[GGA-PBEsol] fluorite-type AmO2: atomic volume = 13 A^3/atom [observed: volume = 12.95 Å³/atom (diffraction)]
[GGA-PBEsol] H4 Pt1 Sr1 (Immm, orthorhombic) (remark: without LO-TO splitting): highest-frequency Γ mode without LO–TO splitting = 2097 1/cm
[r²SCAN] Be1 Na2 P2 Pb1 (P3m1, trigonal): atomic volume = 22 A^3/atom
[MS-B86bl] Mg5PrY2 (I4/mmm): calculated bandgap = 0.0 eV
[PET-OMat-S (machine-learned potential)] SrAg5 (F-43m): ΔE_f = -0.2 eV atom⁻¹
[GGA-PBEsol] MnNiGe (P63/mmc), spins parallel: magnetic moment per atom = 0.9 μ_B/atom
[HSE] Ce1 Gd2 In3 (P4/mmm, tetragonal) (remark: doubtful: it includes the strain energy of another functional's geometry): ΔE_f = -0.6 eV atom⁻¹
[rVV10] C14H24N2NiO15P4 (C2/c, monoclinic), -2% equibiaxial strain in (001): atomic volume = 9 A^3/atom [observed: unstrained C14H24N2NiO15P4 (C2/c): volume = 9.56 Å³/atom (293 K, diffraction)]
[GW (G0W0 from PBEsol)] CuAu-ordered InGaP2 (P-4m2), +2.4% biaxial strain in the (001) plane, other dimensions held: calculated bandgap = 1.3 eV [observed: unstrained InGaP2 (alloy, F-43m): band gap = 1.9 eV (295 K)]
[GGA-PBEsol] Co4 Mo1 Nb5 (P4/mmm, tetragonal): ΔE_f = 0.0 eV atom⁻¹
[r²SCAN+rVV10] Al1 Cr2 Lu1 O6 (R3, rhombohedral): ΔE_f = -3.0 eV atom⁻¹
[GGA-PBEsol] Cr1 La2 Mg1 O6 (R-3, rhombohedral), +0.8% equibiaxial strain in (0001): average DOS within approximately ±0.2 eV of the Fermi level = 0.527 states/eV per atom, electron spin polarization in an energy window around E_F = 100 %, maximum spin magnetic moment on a single atom = 1.869 μ_B, energy relative to the unstrained structure = 1.367 meV per atom, average in-plane stress (σ_xx + σ_yy)/2 (tensile > 0) = 2.591 GPa